InBr3 [C2/m] by MS2 => lattice constant a 6.816 Å, length of lattice vector b 11.798 Å, unit-cell parameter c 7.075 Å, beta 107.90 degrees; vs observed: a = 6.646, b = 11.641, c = 6.633 Å (diffraction, on the paper's own axes)
CuLaOSe [#129] by r²SCAN0 => computed lowest direct bandgap 3.74 eV; vs observed: band gap = 2.8 eV (powder, diffuse reflectance absorption edge)
alpha-Sn [Fd-3m] by DFT (PBE) => long-wavelength transverse optical (TO) phonon frequency 172 cm^-1, wavenumber of the LO mode at the zone centre 172 cm^-1; vs observed: zone-centre TO phonon = 200 cm⁻¹ (diamond, k = 0), zone-centre LO phonon = 200 cm⁻¹ (298 K, semiconducting form)
BrCuSe3 [#53] by r²SCAN+D4 => volume per atom 25.3 A^3/atom; vs observed: volume = 24.80 Å³/atom (diffraction)
Mo2S3 [#11] by MS2 => lattice constant a 6.133 Å, length of lattice vector b 3.186 Å, unit-cell parameter c 8.657 Å, beta 102.72 degrees
α-CuGaO2 by HSEsol => ω_max(Γ) with LO-TO splitting 785 cm^-1
Li3N [#191], single point on the r2SCAN geometry by r²SCANh => computed lowest direct bandgap 2.27 eV
spinel Ga2O4Zn by revPBE+D3 => ω_max(Γ) with LO-TO splitting 681 cm^-1
tetragonal TlInSe2 [I4/mcm], on the r2SCAN+rVV10 structure by G0W0 from PBE => computed lowest direct bandgap 1.36 eV; vs observed: smallest direct gap = 1.36 eV (TlSe type, single crystal, forbidden direct transition, extrapolated to zero pressure, optical absorption)
InP by revPBE (remark: without LO-TO splitting) => highest Γ-point phonon frequency 278 cm^-1; vs observed: highest zone-centre phonon = 304 cm⁻¹ (at room temperature, by Raman scattering, on a single crystal)
RuGa2 [Fddd] by LAK => computed lowest direct bandgap 1.19 eV
Ta [#229] by rev-vdW-DF2 => magnetic moment 0.00 μB per atom